DFT results

Au2InAlS2Se2 (space group P1) was studied in MACE-MPA-0 (machine-learned potential), where its modulus of rigidity (Hill average) equals 12.01 GPa, its VRH Young's modulus equals 30.35 GPa, its Poisson's ratio (Hill) equals 0.263, its speed of sound (longitudinal, polycrystalline) equals 2.479 km s⁻¹, its polycrystalline shear wave velocity equals 1.405 km s⁻¹ and its Debye temperature (elastic) equals 157.3 K.

Within TASK, BiSb3P4Se4 (space group P1) (remark: doubtful) is found to have a mh* (harmonic average over directions) of 0.381 m_0.

S₄WZn (space group C2/c, no. 15) was studied in TASK (remark: doubtful: the gap is so narrow that the bands may be inverted), where its mh* (harmonic average over directions) equals 0.214 m_0.

CdIrPbRh (space group F4̄3m, no. 216) (keeping the IrRhCdGa lattice) was studied in OFR2, where its DOS within ~0.2 eV of EF equals 0.568 states/eV per atom and its average electron speed at the Fermi level equals 4.272 10⁵ m/s.

Within DFT (PBEsol), LuCu2O4 (space group I41/a) is found to have a ΔEf of -1.71 eV/atom.

Within optPBE-vdW, In2Al3N3P2 (space group R3m) is found to have a ΔEf of -0.45 eV/atom.

Hf₂Pt₃ (space group I4/mmm, no. 139) was studied in RPA@r2SCAN (remark: doubtful: it includes the strain energy of another functional's geometry), where its ΔEf equals -1.15 eV/atom.

Within PET-OMat-S (machine-learned potential), SrZn₅ (space group P6/mmm, no. 191) is found to have a softest optical mode frequency at q = 0 (negative if unstable) of 76.37 cm^-1.

TiTaGe (space group P4/nmm) was studied in mBEEF, where its calculated band gap equals 0.00 eV.

When unstrained GeMn3 (D0_22, I4/mmm) is measured, the saturation moment per atom is 0.23 μB (298 K, composition Mn3.4Ge). Within HSE06 hybrid DFT, hexagonal GeMn₃ (space group P6₃/mmc, no. 194) (biaxially strained by +2.4% in the (112̄0) plane) is found to have a magnetization M of 3.19 μ_B/atom.

MnNi₉Pt₂ (space group P3̄m1, no. 164) was studied in AM05 (remark: doubtful: it includes the strain energy of another functional's geometry), where its ΔEf equals -0.06 eV/atom.

NbPt₂Ta (space group C2/m, no. 12) ((001)-plane biaxial strain: +2.4%, cell clamped out of plane) was studied in r2SCAN meta-GGA, where its average distance from each atom to its closest neighbor equals 2.841 Å, its minimum first-shell coordination distance d_min of Pt equals 2.838 Å and its first-shell Pt bond distance (max.) equals 2.972 Å.

zincblende BP (space group F4̄3m, no. 216) (-1.2% [001] uniaxial strain) was studied in r2SCAN meta-GGA, where its strain-induced change in total energy equals 1.841 meV atom⁻¹ and its axial stress under uniaxial loading (tensile positive) equals -4.064 GPa.

Within DFT (PBEsol), CaMgTl₂ (space group Fm3̄m, no. 225) is found to have a speed of sound (longitudinal, polycrystalline) of 2.980 km s⁻¹, a polycrystalline shear wave velocity of 1.668 km s⁻¹ and a Debye temperature (elastic) of 188.2 K.

Within DFT (PBEsol), InGaNSb (space group Pmn21) is found to have a K0 of 76 GPa.

I₂SSr₄Te (space group P2/m, no. 10) was studied in DFT (PBEsol) (remark: without LO-TO splitting), where its highest Γ-point phonon frequency equals 219 cm^-1.

Within r2SCAN meta-GGA, CoO₃Ta (space group R3̄, no. 148) is found to have a softest optical mode frequency at q = 0 (negative if unstable) of 88.80 cm^-1.

TaV3Ga4 (space group Cm) was studied in HSE06 hybrid DFT (remark: doubtful: the cell and its end members may not have kept one structure), where its enthalpy of mixing ΔH_mix from the Cmcm end members TaGa and VGa equals 37.22 meV atom⁻¹.

Experiment gives O4SiZn2 (R-3) at ambient pressure a static permittivity of 6.6 (polycrystal, millimetre-wave dielectric measurement). O₄SiZn₂-II (under 9 GPa) was studied in r2SCAN meta-GGA, where its static dielectric constant ε0 equals 10.5.

Within DFT (PBEsol), AlN₂RuTi₄ (space group P6̄m2, no. 187) is found to have a bulk resistivity at room temperature of 54.8 micro-ohm cm.

Within DFT (PBEsol), C₅Hf₂Si₃ (space group Imm2, no. 44) is found to have a ρ_calc of 7.480 g/cc, an average distance from each atom to its closest neighbor of 1.936 Å, an a of 3.253 Å, a lattice parameter b of 19.20 Å, a c-axis lattice parameter of 3.564 Å and a mean bond length between the Hf site and its 4 nearest neighbours of 2.273 Å.

Within DFT (PBEsol), AlGaO₁₂W₂Y₂ (space group P3̄, no. 147) is found to have a softest optical mode frequency at q = 0 (negative if unstable) of 120.1 cm^-1, an average high-frequency dielectric constant of 4.802, a polarization-averaged long-wavelength refractive index of 2.191 and a birefringence (ne − no) of -0.063.

Pd₃PtSr₂ (space group R3̄m, no. 166) (biaxially strained by +1.6% in the (101̄0) plane) was studied in vdW-DF3-opt2, where its DOS within ~0.2 eV of EF equals 0.547 states/eV per atom, its strain-induced change in total energy equals 5.049 meV atom⁻¹ and its direction-averaged in-plane stress σip (positive for tension) equals 2.479 GPa.

As₂KNaZn₂ (space group P3̄m1, no. 164) was studied in HSE06 hybrid DFT, where its calculated band gap equals 1.28 eV.

Within HSE06 hybrid DFT, La2Rh2AlSi (space group P4mm) is found to have a softest optical mode frequency at q = 0 (negative if unstable) of 95.62 cm^-1.

CNRuTi₃ (space group Amm2, no. 38) was studied in HSE06 hybrid DFT, where its calculated band gap equals 0.00 eV.

In experiments on Ba2O4Pb (I4/mmm), the band gap is 1.45 eV (powder, diffuse reflectance). Within HSE06 hybrid DFT, Ba₂O₄Pb (space group Pbam, no. 55) is found to have a calculated band gap of 2.64 eV.

F₆GeSr (space group Fm3̄m, no. 225) (biaxially strained by -1.2% in the (111) plane) was studied in HSE06 hybrid DFT, where its calculated band gap equals 8.70 eV.

AlLiS₂ (space group P6₃/mmc, no. 194) was studied in r2SCAN meta-GGA, where its ΔEf equals -1.23 eV/atom.

Within r2SCAN meta-GGA, AlIr₂Mn (space group Fm3̄m, no. 225) (keeping the MnCo₂Al lattice) (remark: without LO-TO splitting) is found to have a highest Γ-point phonon frequency of 439 cm^-1.

CsLiZnS2 (space group I-4m2) was studied in PET-OMAD-S (machine-learned potential), where its volume equals 22.1 Å³ per atom.

Within HSE06 hybrid DFT, AlAs₂Ga₂In₂Sb₃ (space group Cm, no. 8) is found to have a mh* (harmonic average over directions) of 0.107 m_0 and an enthalpy of mixing ΔH_mix from the Cm end members Ga₄AlAs₂Sb₃ and In₄AlAs₂Sb₃ of 4.094 meV atom⁻¹.